DFT results

hexagonal lanthanum bromide by DFT (PBE) => mean atomic volume 32.3 Å³ per atom; vs lab value: volume 30.98 Å³/atom (diffraction)
TiW4C5 (R3m) by r2SCAN meta-GGA => incompressibility 373 GPa